Computed values

monoclinic O4 Se2 Ti3 [C2], neutral O interstitial, 27 atoms/cell by PBE → largest shift of a host atom 4.239 Å
tetragonal Nb1 O4 V1 (100) surface [I-4m2], 7.7 Å thick layer by RPBE → density of states within about 0.2 eV of the Fermi level 0.481 states/eV per atom, spin polarisation near the Fermi level 91.22 %, largest spin moment on one atom 1.781 μB
monoclinic Ge4 Se1 Sn1 Te4 [Cm] by r2SCAN → calculated widest gap near the Fermi level 0.762 eV, calculated gap between filled and empty levels 0.762 eV
tetragonal Bi1 Pb1 (110) surface [P4/mmm], 9.8 Å thick layer by PBEsol → density of states within about 0.2 eV of the Fermi level 0.614 states/eV per atom
Hf1 O3 Sn1, nanosheet by MS2 → ionization energy 5.73 eV
monoclinic Al2 Ga1 In1 N4 [Pm] by PET-OMat-S (machine-learned potential) → volume 12.1 Å³/atom
InAlAsSb [Pmm2], neutral Al vacancy, 32-atom cell, from the pure elements by MACE-MPA-0 (machine-learned potential) → formation energy 1.58 eV
tetragonal Ba1 Ni1 S2 [P4/nmm] by PBEsol → lattice constant a 4.339 Å, lattice constant c 8.761 Å, density 5.239 g/cm³, mean distance to the nearest neighbour 2.479 Å, shortest distance between two atoms 2.261 Å; vs measured: a = 4.44, c = 8.897 Å (tetragonal layered, edge-sharing NiS5 pyramids, single crystal, single-crystal x-ray diffraction), density 4.94 g/cm³ (tetragonal, single crystal, directly measured density)
BiTeI [P3m1], sheet, 1 layer by r2SCAN+D3(BJ) (remark: doubtful) → electron affinity 4.33 eV
monoclinic Mo1 Re1 S3 Se1 [Pm] by r2SCAN+rVV10 → density of states within about 0.2 eV of the Fermi level 0.498 states/eV per atom
tetragonal As1 Cd2 P1 Pt10 [I4/mmm] by PET-OMat-S (machine-learned potential) → transverse speed of sound in a polycrystal 1.762 km/s, elastic Debye temperature 232.8 K
Mg1 N2 Ta1, (110) thin film, ~9 Å thick ({100} of the parent cubic lattice), outermost Mg replaced by Ca by PBEsol → mean distance to the nearest neighbour 2.115 Å, height between the outermost atoms 8.176 Å, distance from a replaced site to the nearest atom of the rest of the film 2.266 Å